AM05 gives ZrAgSn (P63mc) a density of states within about 0.2 eV of the Fermi level of 0.348 states/eV per atom.
optB88-vdW gives ZrCuGe (P4/nmm) a density of states within about 0.2 eV of the Fermi level of 0.399 states/eV per atom.
DFT-PBEsol predicts that BeAg2GeTe4 (I-42m) (in the BeAg2SnTe4 lattice) has a density of states within about 0.2 eV of the Fermi level of 0.317 states/eV per atom.
SCAN predicts that MgNiPtZn (F-43m) (in the MgIrPtZn lattice) (remark: doubtful: the cells may be in different spin or electronic states, so their differences needn't come from the stated change) has a density of states within about 0.2 eV of the Fermi level of 0.290 states/eV per atom and a mean Fermi velocity of 7.414 10⁵ m/s.
DFT-PBEsol gives Hf4NiAl (I422) a density of states within about 0.2 eV of the Fermi level of 1.126 states/eV per atom, a shear modulus (Hill average) of 23.22 GPa, a Young's modulus (Hill average) of 65.69 GPa, an elastic constant C11 of 172.8 GPa, an elastic constant C12 of 106.3 GPa and an elastic constant C13 of 108.3 GPa.
DFT-r2SCAN predicts that YPdGe2 (R-3m) has a density of states within about 0.2 eV of the Fermi level of 0.326 states/eV per atom, a mean Fermi velocity of 6.241 10⁵ m/s, a Drude plasma energy (mean over directions) of 4.351 eV, a Drude plasma energy (in the basal plane) of 4.256 eV, a Drude plasma energy (along c) of 4.534 eV and a resistivity times mean free path, ρλ (mean over directions) of 19.81 10⁻¹⁶ Ω m².
rev-vdW-DF2 predicts that Au2In3Sn (R3m) has a density of states within about 0.2 eV of the Fermi level of 0.361 states/eV per atom.
DFT-PBEsol predicts that Ta2WTi2 (I4mm) has a density of states within about 0.2 eV of the Fermi level of 1.712 states/eV per atom, a Drude plasma energy (mean over directions) of 6.032 eV, a Drude plasma energy (in the basal plane) of 6.728 eV, a Drude plasma energy (along c) of 4.315 eV, a resistivity times mean free path, ρλ (mean over directions) of 5.185 10⁻¹⁶ Ω m² and a resistivity times mean free path, ρλ (in the basal plane) of 4.234 10⁻¹⁶ Ω m².
DFT-PBEsol predicts that Si2CGe (Pmm2) ([010] axis strained by -2.25%, remaining dimensions unchanged) (remark: doubtful: the k-mesh, or the interpolation on it, may be too coarse) has a density of states within about 0.2 eV of the Fermi level of 0.186 states/eV per atom, a mean Fermi velocity of 5.429 10⁵ m/s, a Drude plasma energy (mean over directions) of 3.416 eV, a resistivity times mean free path, ρλ (mean over directions) of 25.96 10⁻¹⁶ Ω m², an energy relative to the unstrained cell of 4.963 meV/atom and a uniaxial stress, positive in tension of -4.724 GPa.
DFT-r2SCAN predicts that TaNbGe (Fmmm) has a density of states within about 0.2 eV of the Fermi level of 0.606 states/eV per atom, a Drude plasma energy (mean over directions) of 3.459 eV and a resistivity times mean free path, ρλ (mean over directions) of 15.39 10⁻¹⁶ Ω m².
PBEsol+D3 gives Al (Fm-3m) (-1.2% uniaxial strain along [111]) a density of states within about 0.2 eV of the Fermi level of 0.376 states/eV per atom, a mean Fermi velocity of 14.88 10⁵ m/s, a Drude plasma energy (mean over directions) of 12.42 eV, a Drude plasma energy (in the basal plane) of 12.52 eV, a Drude plasma energy (along c) of 12.22 eV and a resistivity times mean free path, ρλ (mean over directions) of 5.014 10⁻¹⁶ Ω m². Experiment gives unstrained Al (Fm-3m) a plasma energy of 12.3 eV (Drude fit to optical data), a plasma energy of 15.3 eV (Drude fit to optical data) and a product of resistivity and mean free path of 7.6 10⁻¹⁶ Ω m² (single crystal, by Fuchs' model, residual resistivity against thickness).
rev-vdW-DF2 gives W2Al (I4/mcm) a density of states within about 0.2 eV of the Fermi level of 0.618 states/eV per atom.